Computed values

CoFeZr (Imma), (001) slab by r²SCAN => specific surface energy 2.38 J/m^2
BeCd₃Te₄ (I-42m) by r²SCAN0 => low-frequency dielectric constant 9.5
BiBaAs₂ (C2/m) by r²SCAN+rVV10 => shear modulus 22 GPa, elastic modulus 56 GPa
CaGa2I6 (R3) by HSE06 => computed E_g (direct) 3.44 eV
Ir5Pt4 (I4/mmm) by r²SCAN => bulk modulus B_0 323 GPa
Ga₄HgSb₄Te (Cm), temperature: 300 by r²SCAN+rVV10 => κ_L along the highest-κ direction at 300 K (r2SCAN, BTE) 4.16 W/m·K, mean κ_lat at 300 K with no phonon–isotope scattering (r2SCAN phonon BTE) 2.98 W/m·K, Γ_4ph/Γ_total of heat-carrying phonons at 300 K (r2SCAN, BTE) 23.1 %, thermal-conductivity-weighted median phonon mean free path at 300 K from r2SCAN BTE calculations 31.8 nm, lattice thermal conductivity along the a axis at 300 K from the Boltzmann transport equation with r2SCAN 2.53 W/m·K, κ_ph(300 K) parallel to b from the Peierls–Boltzmann equation at the r²SCAN level 4.16 W/m·K
Mg₅Ca₃Si₈O₂₄ (P1), (100) slab by r²SCAN (remark: perhaps lowered by a distortion) => specific surface energy 1.33 J/m^2
MnZnCl₄ (R-3m) by r²SCAN+U+rVV10 => shear modulus 13 GPa, elastic modulus 33 GPa
ordered CdTe₀.₅Se₀.₅ (R3m) by r²SCAN+rVV10 => computed energy band gap 0.62 eV
Ca2TaMoO6 (P21/c) by r²SCAN+U, with HSE06's ε∞ => maximum zone-center phonon frequency with LO-TO splitting 805 cm-1, largest principal refractive index 2.20
InS (R3m) by HSE06+D3 => cell volume per atom 25.4 A^3/atom; vs experiment: InS (Pnnm): volume = 23.29 Å³/atom (diffraction)
Zn₂SrLi₂Si₂ (R-3m) by r²SCAN => maximum zone-center phonon frequency without the nonanalytic correction 360 cm-1, lowest optical phonon frequency 81 cm-1, ν(Sr) for oscillation in unison with its own images 102.7 cm-1
MgGeAs₂ (I-42d) by r²SCAN+rVV10 => lattice thermal conductivity along the a axis at 300 K from the Boltzmann transport equation with r2SCAN 14.26 W/m·K, κ_ph(300 K) parallel to b from the Peierls–Boltzmann equation at the r²SCAN level 14.26 W/m·K, lattice thermal conductivity κ_L in the c direction at 300 K from the phonon BTE with the r2SCAN functional 15.89 W/m·K, thermal-conductivity-weighted median phonon mean free path at 300 K from r2SCAN BTE calculations 167.2 nm, mean κ_lat at 300 K with no phonon–isotope scattering (r2SCAN phonon BTE) 15.12 W/m·K, Γ_4ph/Γ_total of heat-carrying phonons at 300 K (r2SCAN, BTE) 9.9 %
MgOHF (Pnma) by r²SCAN => computed E_g (direct) 5.73 eV
BeKPO₄ (Pna2₁) by r²SCAN with the gap of HSE06, with independent particles => n_max at 1310 nm 1.56
Mo3N2 (R-3m) by HISS => computed HISS band gap 0.00 eV
Lu₅Si₃ (P6₃/mcm) by r²SCAN => shear modulus 68 GPa, elastic modulus 162 GPa
NbCuO₃ (C2/m) by an independent-particle absorption spectrum (r²SCAN, shifted to HSE06's gap) => computed absorption onset relative to the band gap 0.03 eV, Δn at 589 nm 0.287, real refractive index (589 nm) 2.63
SnSe₂ (Pa-3) by r²SCAN => theoretical density 6.11 g cm⁻³, decomposition energy (negative if stable) 259 meV atom⁻¹, cohesive energy 2.94 eV/atom, density of states at the Fermi level 0.45 per eV per atom; vs experiment: SnSe2 (P-3m1): cohesive energy = 3.03 eV per atom (heats of formation); SnSe2 (trigonal, P-3m1): density = 6.01 g/cm³
magnesite (MgCO₃) (R-3c) by r²SCAN => net magnetic moment μ 0.00 Bohr magnetons per atom
spinel Ti₂LiO₄ (Fd-3m) by r²SCAN+DMFT at 600 K with no U on the anions, paramagnetic => lowest plasmon energy (DMFT, best-conducting or mean polarization) 1.46 eV
K2SeS2 (Cmc21) by r²SCAN+rVV10 => cell volume per atom 27.1 A^3/atom
Sc2Ge3 (Immm), (010) surface by r²SCAN => electron work function 4.47 eV
InSb₂Se₃ (P-3m1) by r²SCAN+rVV10 => cell volume per atom 27.5 A^3/atom
Ti₈C₄N₃ (C2/m) by r²SCAN => √⟨v_F²⟩ 4.17 10⁵ m/s, intraband plasma frequency for a-axis polarisation 3.32 eV, plasma frequency for light polarized along b 3.48 eV, intraband plasma frequency for c-axis polarisation 3.50 eV
ZnMg₂Sc₂ (I4/mmm) by r²SCAN+rVV10 => net magnetic moment μ 0.00 Bohr magnetons per atom
Ga₈Rh₃Ho₃ (Immm), (123) slab by r²SCAN => specific surface energy 1.35 J/m^2
NiCoSi₄ (P4/mmm) by r²SCAN, for the best-conducting or the mean polarisation (remark: above a zero of ε1 at 1.57 eV that is too damped to count) => energy ħω_pl of the lowest plasma resonance (highest-conductivity or mean polarisation) 20.60 eV
Ir₃Fe₁₃ (P4/mmm), (101) slab by r²SCAN => specific surface energy 2.53 J/m^2
Mg2HgZn2Se5 (I-4m2) by r²SCANh => computed E_g (direct) 1.95 eV, computed band-gap energy (incl. SOC) 1.85 eV, theoretical density 5.08 g cm⁻³, decomposition energy (negative if stable) 16 meV atom⁻¹
PtCu₂Y₂SrBa₂O₁₀ (C2/m) by r²SCAN+U => formation energy from the elements -2.51 eV/atom
MoIn₆O₁₂ (R-3), (0001) slab by r²SCAN => specific surface energy 0.72 J/m^2